DFT results

compound; space group; system; experimental value; functional; remark; result
Mg3HgZnSe5 (magnesium mercury zinc selenide); #160; in the Mg3HgZnS5 lattice; -; HSE; -; calculated energy band gap 1.99 eV
Sr2MnZnO2SeS; #156; -; -; HSE; -; maximum site-projected spin moment 4.456 μB
double perovskite Cs2NaYbCl6; -; -; Cs2NaYbCl6 (Fm-3m): optical gap 4.12 eV (nanostructure, UV-vis absorption); rSCAN; 4f levels left out; calculated energy band gap 6.00 eV
TiSnS2Se2; #8; uniaxial strain ∥ [010]: -2.4%, transverse dimensions constant; -; rev-vdW-DF2; -; calculated energy band gap 0.00 eV
Ti2Ag2CoCuAl2; #115; in the Ti2Rh2CoCuAl2 lattice; -; r²SCAN; -; D(E) averaged from about 0.2 eV below to about 0.2 eV above EF 0.527 states/eV per atom
MoCr4In; F-43m; -; -; DFT-LDA; -; average volume per atom 12.8 Å³/atom
RhNiCu3Al5; P4mm; +2% biaxial strain in the (100) plane; -; HSEsol; -; calculated energy band gap 0.00 eV
Al4Se4TeS; Pmm2; -; -; r²SCAN; doubtful; electron band mass 0.50 m_e
Pd6Ag2B (palladium silver boride); #225; -; -; HSE; doubtful: it includes the strain energy of another functional's geometry; formation energy -0.28 eV per atom
GdY2Zn6Al6 intermetallic; #69; -; -; HSE; -; "D(E) averaged from about 0.4 eV below to about 0.4 eV above EF 0.224 states/eV per atom; spin polarization around the Fermi energy -2.77 %; maximum site-projected spin moment 7.174 μB"
Cs3RbRhO4; Cm; -; -; M08-HX; -; calculated energy band gap 5.11 eV
Li2BeSnSe4 (lithium beryllium tin selenide); #82; -; -; HSE06+BSE; -; BSE refractive index at 589 nm 2.778